Simulation summary

We ran HSEsol+SOC on Ti4TaC5 (space group I4/m) (at 5 GPa) and found that its computed energy gap is 0.0 eV. When YO3 (space group Cmcm) (on the lattice of LaO3) is calculated with hybrid DFT (HSE06), the computed energy gap is 0.0 eV. When P6 Pd1 Sr1 (space group C2/m, monoclinic) is calculated with sX-LDA, the computed energy gap is 0.3 eV. When rutile vanadium dioxide (space group P42/mnm, tetragonal) (spins up-down-up-down) is calculated with MS-PBEl, the computed energy gap is 0.0 eV. Measurements on VO2 (monoclinic M1, P21/c) find a band gap of 0.7 eV (approximate, insulating phase below 68 C). We ran HISS on Ge3 Ir1 Ni5 (space group Amm2, orthorhombic) and found that its computed energy gap is 0.0 eV. We ran r²SCAN+rVV10 on YScSb (space group P4/nmm) and found that its computed energy gap is 0.0 eV. When Cr2 In1 Mo3 V6 (space group Immm, orthorhombic) (at 9 GPa) is calculated with r²SCAN+SOC, the computed energy gap is 0.0 eV. When 3R-gallium(II) selenide is calculated with r²SCAN+D3(BJ), the computed energy gap is 1.4 eV. Experiment gives it a band gap of 2.01 eV (295 K, photoluminescence peak). When As1 Pd5 Pt1 (space group P4/mmm, tetragonal) is calculated with r²SCAN+rVV10, the computed energy gap is 0.0 eV. When Cu1 Sn1 U1 (space group P63/mmc, hexagonal) (+3% biaxial strain in the (0001) plane, other dimensions held) is calculated with hybrid DFT (HSE06), the computed energy gap is 0.0 eV. When unstrained Cu1 Sn1 U1 (CaIn2 type, P63/mmc) is measured, the band gap is 0 eV (a metal, no gap). When C2H7N3O2 (space group P-1, triclinic) is calculated with optB88-vdW, the computed energy gap is 3.7 eV. When anatase titania (-1% biaxial strain in the (001) plane) is calculated with DFT-PBEsol, the computed energy gap is 2.2 eV. Measurements on unstrained TiO2 (anatase, I41/amd) find a band gap of 3.18 eV. We ran r²SCAN0 on magnesium orthostannate (space group Cmc21, orthorhombic) and found that its computed energy gap is 5.5 eV. We ran HSE12s on Bi1 Hf6 In1 (space group Pm-3, cubic) and found that its computed energy gap is 0.0 eV. We ran HSE06+D3 on C2H6N10S2 (space group P-1) (-1% biaxial strain in the (001) plane) and found that its computed energy gap is 3.4 eV. When Ag3 Ir2 Ti3 (space group R-3m, rhombohedral) is calculated with HSE12s, the computed energy gap is 0.0 eV. We ran DD-RSH-CAM on potassium tetratitanate (space group C2/m, monoclinic) (-2.4% uniaxial strain along [010]) and found that its computed energy gap is 6.7 eV. In the lab, unstrained K2Ti4O9 (C2/m) shows a band gap of 3.54 eV (optical absorption edge). We ran DFT-PBEsol on Au1 Co4 Ga5 (space group P4/mmm, tetragonal) and found that its computed energy gap is 0.0 eV. We ran GW (G0W0 from r²SCAN) on Ba2MnZnO2SeS (space group P3m1) (spins ferromagnetic) and found that its computed energy gap is 1.9 eV. We ran LAK on rhombohedral LaAlO3 (space group R-3c) (+2% biaxial strain in the (10-10) plane, other dimensions held) and found that its computed energy gap is 4.6 eV. In the lab, unstrained LaAlO3 (perovskite, R-3c) shows a band gap of 5.6 eV. When TiSiO4 (space group Pmmm) (-3% biaxial strain in the (001) plane) is calculated with hybrid DFT (HSE06), the computed energy gap is 2.9 eV. We ran DFT (LDA) on Au1 Hg1 Sc1 (space group P63/mmc, hexagonal) and found that its computed energy gap is 0.0 eV. We ran DFT (r2SCAN) on V5Al2C3 (space group R-3m) (+3% shear strain between [1-100] and [11-20]) and found that its computed energy gap is 0.0 eV. When manganese silicon telluride (space group P-31c, trigonal) is calculated with DFT (r2SCAN) (remark: not the ground state), the computed energy gap is 0.2 eV. We ran HSE12 on nickel diselenide (space group C2/m, monoclinic) (+3.6% biaxial strain in the (001) plane) and found that its computed energy gap is 0.0 eV. We ran optB88-vdW on H4 O2 Pb2 S1 Se1 (space group Pc, monoclinic) and found that its computed energy gap is 1.0 eV. We ran hybrid DFT (HSE06) on Mg4TiSnO8 (space group P-1) (-1.5% biaxial strain in the (001) plane) and found that its computed energy gap is 4.4 eV. We ran r²SCAN+D3(BJ) on Hf1 S4 Ta2 Te2 (space group P3m1, trigonal) and found that its computed energy gap is 0.0 eV. When In2 La2 O1 Y2 (space group I4/mmm, tetragonal) (on the lattice of La2Sc2In2O) is calculated with hybrid DFT (HSE06), the computed energy gap is 0.0 eV. When C7H7ClO4 (space group P-1) is calculated with r²SCAN+D4, the computed energy gap is 3.0 eV. We ran hybrid DFT (HSE06) on As1 Be1 Na1 (space group P63/mmc, hexagonal) (+2% biaxial strain in the (10-10) plane) and found that its computed energy gap is 1.9 eV. We ran TPSS on Cd1 F6 Hf1 (space group P4/mmm, tetragonal) (-0.75% biaxial strain in the (001) plane) and found that its computed energy gap is 0.0 eV.